Simulation summary

crystal & space group & system & method & remark & result & observed \\
\hline
CaAl$_2$O$_4$ & P2$_1$/m & uniaxial strain ∥ [100]: -1.2% & optB86b-vdW & - & calculated energy band gap 5.07 eV & - \\
NbTaAl & Imma & with the lattice vectors of NbWAl & HSE06 hybrid DFT & - & calculated energy band gap 0.00 eV & - \\
Sr2CaZn2P4 & C2/m & - & r2SCAN meta-GGA & - & formation energy from the elements -1.03 eV/atom & - \\
Nb$_7$Au & P4/mmm & external pressure of 4 GPa & optPBE-vdW & - & cell volume per atom 17.7 Å³ per atom & - \\
LiCuInAlTe$_3$S & P1 & - & HSE06 hybrid DFT & - & average distance from S to its 4 nearest neighbors 2.397 angstrom & - \\
rock-salt ScS & Fm-3m & +3.6% uniaxial strain along [110], other dimensions held & DFT-LDA & - & N(E) within ~0.2 eV of E$_F$ 0.504 states/eV per atom; mean magnitude of the group velocity on the Fermi surface 7.402 10⁵ m/s; E(ε) − E(0) 13.57 meV per atom; longitudinal stress in uniaxial tension (+) or compression (−) 6.802 GPa & - \\
Y$_3$Au$_2$Ga & P4/mmm & uniaxial strain ∥ [100]: +0.75% & MACE-MPA-0 (machine-learned potential) & - & E(ε) − E(0) 0.309 meV per atom; longitudinal stress in uniaxial tension (+) or compression (−) 0.559 GPa & - \\
Mg$_2$TiO$_4$ & Imma & - & HSE06 hybrid DFT & without LO-TO splitting & ω$_{max}$(Γ) 832 1/cm & Mg2TiO4 (alloy, Fd-3m): highest zone-centre phonon = 728 cm⁻¹ (Raman spectroscopy) \\
rhombohedral GeSe & - & - & PET-OMAD-S (machine-learned potential) & - & G$_H$ 25.67 GPa; Young's modulus (Voigt–Reuss–Hill average) 63.52 GPa; C11 97.17 GPa; C12 27.38 GPa; C13 29.87 GPa; C33 36.69 GPa & - \\
Cu$_2$In$_2$SSe$_3$ & C2 & - & SCAN & doubtful: it includes the strain energy of another functional's geometry & formation energy from the elements -0.53 eV/atom & - \\
Y2In2Se5S & Cm & - & r²SCAN+D3(BJ)-ATM & - & conduction-band effective mass 0.19 mₑ & - \\
InGa$_3$Al$_2$As$_6$ & Pmm2 & - & r2SCAN meta-GGA & - & formation energy from the elements -0.49 eV/atom & - \\
T′-phase La$_2$CuO$_4$ & - & (001)-plane biaxial strain: +1% & r2SCAN meta-GGA & - & (001) out-of-plane strain -0.642 % & - \\
Sr$_3$STe$_2$ & P$\bar{3}$m1 & - & DFT (PBEsol) & without LO-TO splitting & ω$_{max}$(Γ) 206 1/cm & - \\
SiGeS$_2$Se$_2$ & P2$_1$ & - & HSE06+D3(BJ) & doubtful & hole conductivity effective mass (directional harmonic mean) 1.382 mₑ & - \\
Au$_2$Ga$_2$S$_3$Se & C2 & - & DFT (PBEsol) & without LO-TO splitting & ω$_{max}$(Γ) 344 1/cm & - \\
Cd$_6$S$_3$Se$_2$Te & P3m1 & - & HISS & - & conduction-band effective mass 0.16 mₑ & - \\
In2GaAsSb2 & P-4m2 & - & DFT (PBEsol) & without LO-TO splitting & ω$_{max}$(Γ) 214 1/cm & - \\
Ag$_3$TiF$_7$ & Cm & - & HSE06 hybrid DFT & - & formation energy from the elements -2.23 eV/atom & - \\
CaMgTe$_2$ & Cmcm & - & r2SCAN meta-GGA & without LO-TO splitting & ω$_{max}$(Γ) 273 1/cm & - \\
NaBiTe$_2$ & R$\bar{3}$m & - & r²SCAN+D3(BJ) & - & average ε$_∞$ 11.86; zero-frequency electronic refractive index (directional average) 3.443 & - \\
K$_2$CdSnCl$_6$ & R$\bar{3}$ & - & PET-OMAD-S (machine-learned potential) & - & bulk modulus 27 GPa & - \\
SrMgAu$_2$ & P4/mmm & with the lattice vectors of CaMgAu$_2$ & r2SCAN meta-GGA & - & calculated energy band gap 0.00 eV & - \\
CV2 & P-3m1 & +5.4% shear strain between [0001] and [1-100] & GFN1-xTB (tight binding) & - & lowest q = 0 optical phonon frequency ν$_{opt}$ (minus sign if imaginary) 149.2 1/cm & - \\
Pb$_2$HgSnS$_4$ & Pmm2 & - & PET-OMAD-S (machine-learned potential) & without LO-TO splitting & ω$_{max}$(Γ) 221 1/cm & - \\
CsRb$_2$K$_3$TeS$_2$Se$_3$ & P1 & - & HSE06 hybrid DFT & - & average distance from Cs to its 12 nearest neighbors 4.045 angstrom & - \\
Rb$_2$SrOsO$_6$ & Fm$\bar{3}$m & - & WC & - & calculated minimum direct energy gap 0.961 eV & - \\
LaPtNiSn & R3m & - & PET-OMat-S (machine-learned potential) & - & G$_H$ 29.73 GPa; Young's modulus (Voigt–Reuss–Hill average) 79.83 GPa; C11 145.2 GPa; C12 77.68 GPa; C13 54.42 GPa; C33 111.6 GPa & - \\
ScZrN$_2$ & P4/mmm & uniaxial strain ∥ [110]: -1% & LAK & - & N(E) within ~0.2 eV of E$_F$ 0.217 states/eV per atom; mean magnitude of the group velocity on the Fermi surface 8.848 10⁵ m/s; E(ε) − E(0) 1.798 meV per atom; longitudinal stress in uniaxial tension (+) or compression (−) -4.720 GPa & - \\
BaNi$_3$Li$_2$ & P6/mmm & - & DFT (PBEsol) & - & bulk modulus 64 GPa & - \\
InBP$_2$ & Pmc2$_1$ & - & r2SCAN meta-GGA & doubtful: the gap is so narrow that the bands may be inverted & conduction-band effective mass 0.36 mₑ & - \\
Cd$_3$Hg$_2$S$_5$ & I$\bar{4}$m2 & - & r2SCAN meta-GGA & - & lowest q = 0 optical phonon frequency ν$_{opt}$ (minus sign if imaginary) 23.57 1/cm; average κ$_L$ at 300 K 1.504 W/m-K; lattice thermal conductivity perpendicular to the c axis at 300 K 1.780 W/m-K; isotopically pure lattice thermal conductivity κ$_{pure}$ at 300 K, averaged over x, y and z 1.522 W/m-K & - \\